Computed values

InAlAs2 (space group P3m1) / LDA / ΔH<sub>f</sub>: -0.32 eV per atom
MgZn3O4 (space group R3m) / GGA-PBEsol / ΔH<sub>f</sub>: -1.76 eV per atom
triclinic Cu<sub>2</sub>ZnSnSTeSe<sub>2</sub> (space group P1, No. 1) / GGA-PBEsol / ΔH<sub>f</sub>: -0.34 eV per atom
orthorhombic germanium diselenide (space group Fdd2, No. 43) / GGA-PBE / ΔH<sub>f</sub>: -0.27 eV per atom; vs expt.: GeSe2 (P21/c): formation enthalpy -102 kJ/mol, or -0.353 eV per atom (by combustion calorimetry in fluorine)